{"compound": "MgSnSi₂O₆", "space_group": "R3̄", "system": "R3 chemical order, 25% hetero-pairs", "method": "r2SCAN+rVV10", "V/N [A^3/atom]": 11.0}
{"compound": "HfOS", "space_group": "P213", "method": "r²SCAN", "V/N [A^3/atom]": 15.3}
{"compound": "carbon", "space_group": "C2/m", "system": "+1% uniaxial deformation along [100]", "experimental value": "unstrained C (Fd-3m): volume 5.67 Å³/atom (313 K, diffraction)", "method": "MACE-MPA-0 (machine-learned potential)", "V/N [A^3/atom]": 6.2}
{"compound": "BiWN₃", "space_group": "R3c", "method": "HSE", "V/N [A^3/atom]": 13.1}
{"compound": "Zn3InAlSe6", "space_group": "R3", "method": "PET-OMat-S (machine-learned potential)", "V/N [A^3/atom]": 25.6}
{"compound": "strontium iron niobate", "space_group": "C2/m", "system": "+1.2% uniaxial deformation along [010]", "method": "SevenNet-0 (machine-learned potential)", "remark": "not the ground state", "V/N [A^3/atom]": 13.0}
{"compound": "KSrHfNbO₆", "space_group": "F4̄3m", "method": "B1WC", "V/N [A^3/atom]": 13.0}
{"compound": "Sr₂CaGa₂As₄", "space_group": "C2/m", "system": "(001) biaxial strain, ε = -1.2%", "method": "r²SCAN", "V/N [A^3/atom]": 24.9}
{"compound": "LaPt₄In", "space_group": "Cmmm", "method": "r2SCAN+rVV10", "V/N [A^3/atom]": 19.4}
{"compound": "V₇Mo₂", "space_group": "C2/m", "method": "r²SCAN", "V/N [A^3/atom]": 13.8}
{"compound": "Ag₃In₂", "space_group": "Fddd", "method": "SevenNet-0 (machine-learned potential)", "V/N [A^3/atom]": 20.6}
{"compound": "Ti₄MoGeSi₂", "space_group": "Imm2", "system": "(001) biaxial strain, ε = +2.4%", "method": "HSE", "V/N [A^3/atom]": 15.3}